Q: What does MACE-MPA-0 (machine-learned potential) give for LaLuAl2O6 [P-3m1]?
A: The mean atomic volume is 12.5 Å^3/atom.

Q: What does r2SCAN+rVV10 give for rock-salt YBi [Fm-3m]?
A: The Poisson's ratio (Voigt–Reuss–Hill average) is 0.245, the longitudinal acoustic velocity (polycrystalline average) is 3.728 km/s, the polycrystalline shear wave velocity is 2.166 km/s and the Debye temperature from elastic constants is 227.3 K.

Q: What does DFT-PBEsol give for ordered ZnS0.6Se0.2Te0.2 [Imm2] ((001)-plane biaxial strain: -1.5%)?
A: The electron effective mass is 0.13 mₑ.

Task: estimate the DFT-PBE result for Ti2InCN2 [Cm].
Answer: enthalpy of formation -0.60 eV atom⁻¹

Q: What does DFT-PBE give for Au4PbGeP4 [Amm2]?
A: The cell length a is 11.22 Å, the lattice constant b is 3.254 Å, the lattice parameter c is 11.46 Å, the D_calc is 9.457 g/cm3, the mean nearest-neighbour distance is 2.378 Å and the shortest center-to-vertex distance in the P coordination polyhedron is 2.203 Å.

Task: estimate the DFT-PBE result for half-Heusler ScNiBi [F-43m] ((001)-plane biaxial strain: -0.8%).
Answer: theoretical lowest direct bandgap 0.962 eV

Task: estimate the HSE06@PBE result for ordered Cd0.25Zn0.75Se [Pmm2].
Answer: theoretical E_g 1.77 eV
In experiments on Cd0.25Zn0.75Se (alloy, F-43m), the band gap is 2.46 eV (film, 15 K, photoluminescence).

Task: estimate the DFT-PBE result for fcc Ir [Fm-3m].
Answer: mean atomic volume 14.5 Å^3/atom
When it is measured, the volume is 14.15 Å³/atom (diffraction).

Q: What does GFN1-xTB (tight binding) give for Ge2C3 [R3m] (at 4 GPa)?
A: The theoretical E_g is 0.00 eV.

Q: What does revTPSS give for InAgZr2O6 [I-42m]?
A: The electron effective mass is 0.29 mₑ.

Task: estimate the optB88-vdW result for VMoGeSi3 [Amm2] (1.5 GPa).
Answer: density of states N(E) averaged over approximately E_F ± 0.2 eV 0.367 states/eV per atom

Task: estimate the PET-OMAD-S (machine-learned potential) result for GaAlO3 [R-3] (at 4 GPa).
Answer: mean atomic volume 9.0 Å^3/atom

Q: What does DFT-PBEsol give for a free-standing 2D crystal of MoSSe (uniaxial strain of +0.5% in the sheet plane, transverse to the shortest primitive vector) (remark: doubtful)?
A: The EA is 4.40 eV.

Task: estimate the DFT-PBEsol result for ScTaO4 [P21] ((100)-plane biaxial strain: +1.5%).
Answer: mean atomic volume 11.0 Å^3/atom

Q: What does MACE-MPA-0 (machine-learned potential) give for Fe2CoPt3Ni2 [Pmm2] ((001)-plane biaxial strain: +1.5%)?
A: The mean atomic volume is 13.4 Å^3/atom.

Q: What does DFT-r2SCAN give for tetrataenite (NiFe) (+1% (001) biaxial strain, out-of-plane dimension fixed)?
A: The density of states N(E) averaged over approximately E_F ± 0.2 eV is 0.621 states/eV per atom, the average Fermi velocity is 5.143 10⁵ m/s, the spin polarisation of the electronic states near the Fermi level is -57.88 %, the maximum local spin moment is 2.937 μ_B, the strain-induced change in total energy is 2.558 meV atom⁻¹ and the mean in-plane stress σ_∥ (positive = tensile) is 4.215 GPa.
Measurements on unstrained Fe0.5Ni0.5 (alloy, Fm-3m) find an ordered moment of 2.54 μB (single crystal, for Fe, 300 K, disordered, neutron scattering).

Task: estimate the DFT-r2SCAN result for InGaNSb [Pmc21] (+2% uniaxial strain along [001]).
Answer: cell length a 3.964 Å, lattice constant b 6.841 Å, lattice parameter c 6.310 Å, D_calc 6.215 g/cm3, mean nearest-neighbour distance 2.215 Å and shortest center-to-vertex distance in the Sb coordination polyhedron 2.626 Å

Q: What does MACE-MPA-0 (machine-learned potential) give for Cd2ZnS3 [P3m1]?
A: The mean atomic volume is 24.2 Å^3/atom.

Q: What does PBE+D3(BJ) give for VTaSe4 [P-6m2] ((0001)-plane biaxial strain: -2%)?
A: The total magnetic moment per atom is 0.17 Bohr magnetons per atom.

Q: What does DFT-PBEsol give for Ni2AuAg [C2/m] (AFM stacking of FM (100) layers)?
A: The total magnetic moment per atom is 0.00 Bohr magnetons per atom.

Q: What does DFT-PBE give for cubic PbHfO3 (relaxed from Pmmm)?
A: The energy relative to the Pm-3m phase is -0.01 meV atom⁻¹.

Task: estimate the HSE06@PBE result for GeSi2N4 [Cc] (ε_[001] = -3%, uniaxial).
Answer: theoretical lowest direct bandgap 5.013 eV

Q: What does DFT (LDA) give for TiSnS3Te [P3m1] (-0.5% biaxial strain in the (0001) plane)?
A: The mean atomic volume is 21.7 Å^3/atom.

Task: estimate the PET-OMat-S (machine-learned potential) result for PdNi3GeSi [P3m1].
Answer: bulk modulus B_0 170 GPa

Task: estimate the MACE-MPA-0 (machine-learned potential) result for Ga3ScO6 [R3] (remark: without LO-TO splitting).
Answer: highest-frequency Γ mode without LO–TO splitting 637 1/cm

Q: What does DFT-PBE give for Mg4LaNi [P-62m]?
A: The mean atomic volume is 22.6 Å^3/atom.

Task: estimate the HSE06@PBE result for PbSi2C3 [P3m1].
Answer: theoretical E_g 1.19 eV

Q: What does SevenNet-l3i5 (machine-learned potential) give for Ti6CP5 [P2/m]?
A: The bulk modulus B_0 is 143 GPa.

Q: What does PBE+D3 give for B3 AlAs ((001)-plane biaxial strain: -2%)?
A: The mean atomic volume is 23.0 Å^3/atom.
Experimentally, unstrained AlAs (F-43m) has a volume of 22.67 Å³/atom (diffraction).

Q: What does DFT-PBE give for Mo6AgS8 Chevrel phase (ε_[1-100] = +0.75%, uniaxial)?
A: The strain-induced change in total energy is 0.209 meV atom⁻¹ and the uniaxial tensile stress (negative in compression) is 0.504 GPa.

Task: estimate the PET-OMat-S (machine-learned potential) result for Cs2LiBiCl6 [P4/mmm].
Answer: mean atomic volume 33.5 Å^3/atom

Q: What does DFT-r2SCAN give for ordered PbZr0.5Ti0.5O3 [Pmm2] ((001)-plane biaxial strain: +1.5%) (remark: doubtful: the cells may differ in a second way, such as a distortion that only some of them made, so their differences needn't come from the stated change)?
A: The theoretical E_g is 3.04 eV.